compound; space group; system; observed; theory; remark; ionization energy [eV]
orthorhombic BaCu₂S₂(001) slab; -; 15.3 Å thick layer; -; DFT (r2SCAN); -; 3.1
ordered Ge₀.₈Si₀.₂(100) slab; C2/m; d_slab = 11.5 Å, hydrogen termination; -; DFT-PBEsol; -; 4.6
NaMg₂AlS₄(100) slab; I-42m; 6.0 Å thick layer; -; WC; -; 5.5
GdP₅(001) slab; P2₁/m; 15.5 Å thick layer; -; hybrid DFT (HSE06); -; 5.1
AgZnAsO4; I-4; (100) surface, 5.0 Å film; -; DFT (LDA); -; 6.8
SnSe; P2₁/m; nanosheet, 1L nanosheet; SnSe (orthorhombic (GeS-type, Pnma)): ionisation energy 4.92 eV ((100) face, XPS secondary cut-off); r²SCAN+rVV10; doubtful: the cells may differ in a second way, such as a distortion that only some of them made, so their differences needn't come from the stated change; 4.5
ordered Cd₀.₂₅Zn₀.₇₅S(010) slab; Cm; 5.8 Å thick layer; -; DFT-PBEsol; -; 6.2
SrHN(110) slab; I4mm; 13.2 Å thick layer; -; DFT-PBEsol; -; 2.4
ordered SnS₀.₅Se₁.₅; Cm; nanosheet, 1L nanosheet; -; r²SCAN+D3(BJ); doubtful; 6.3
CdS; R3m; (11-20) surface, 8.2 Å film; CdS (phase not stated): ionisation energy 7.26 eV (photothreshold); DFT-PBEsol; -; 6.1
Rb₃Mn₂Br₇(001) slab; I4/mmm; 13.6 Å thick layer; -; DFT (r2SCAN); not the ground state; 4.6
Al2PAs; Pca21; (100) surface, 3.4 Å film; -; hybrid DFT (HSE06); -; 6.2